First-principles data

Within SevenNet-0 (machine-learned potential), Ru3Co2NiAl6 (P-3m1) is found to have a cell volume per atom of 12.7 Å³/atom. Within PET-OMat-S (machine-learned potential), LiBeP (P4/nmm) is found to have a cell volume per atom of 13.0 Å³/atom. When LiBeP (P4/nmm) is measured, the volume is 13.15 Å³/atom (diffraction). Within rev-vdW-DF2, 3R-WS₂ is found to have a cell volume per atom of 18.1 Å³/atom. Experiment gives it a volume of 17.74 Å³/atom (diffraction). diamond-cubic Ge (Fd-3m) was studied in DFT (r2SCAN), where its cell volume per atom equals 22.8 Å³/atom. When it is measured, the volume is 22.64 Å³/atom (298 K, diffraction). Within SevenNet-l3i5 (machine-learned potential), monoclinic ordered In₀.₅Ga₀.₂₅Al₀.₂₅P₀.₇₅As₀.₂₅ (Cm) is found to have a cell volume per atom of 24.2 Å³/atom. Within DFT-PBEsol, trigonal Cs₂PtC₂ (P3̄m1) is found to have a cell volume per atom of 28.2 Å³/atom. Measurements on Cs2PtC2 (P-3m1) find a volume of 28.71 Å³/atom (diffraction). HfZrPt2Se8 (C2/m) was studied in optB88-vdW, where its cell volume per atom equals 24.0 Å³/atom. cubic Nb₆SnPb (Pm3̄) was studied in DFT (r2SCAN), where its cell volume per atom equals 18.9 Å³/atom. Within DFT (r2SCAN), rhombohedral Al₄C₃ is found to have a cell volume per atom of 11.5 Å³/atom. Experimentally, it has a volume of 11.42 Å³/atom (diffraction). Co4HfZrSi2Ge2 (Amm2) was studied in WC, where its cell volume per atom equals 13.7 Å³/atom. Within PBE+D3(BJ), monoclinic TiMo₂VTe₈ (Pm) is found to have a cell volume per atom of 24.0 Å³/atom. Within DFT-PBE, trigonal Ta₃Pb₃SeS₅ (P31m) is found to have a cell volume per atom of 22.8 Å³/atom. alpha-Ga₂O₃ was studied in PET-OMAD-S (machine-learned potential), where its cell volume per atom equals 9.7 Å³/atom. In the lab, Ga2O3 (C2/m) shows a volume of 10.44 Å³/atom (273 K, diffraction). Within PET-OMat-S (machine-learned potential), monoclinic ordered YSc₀.₅Ga₀.₅AlN₃ (C2) is found to have a cell volume per atom of 11.5 Å³/atom. orthorhombic Nb₂CN (Imm2) was studied in DFT-PBEsol, where its cell volume per atom equals 10.9 Å³/atom. monoclinic ordered Ta₀.₅Nb₀.₅WAs₄ (Cm) was studied in PET-OMAD-S (machine-learned potential), where its cell volume per atom equals 17.2 Å³/atom.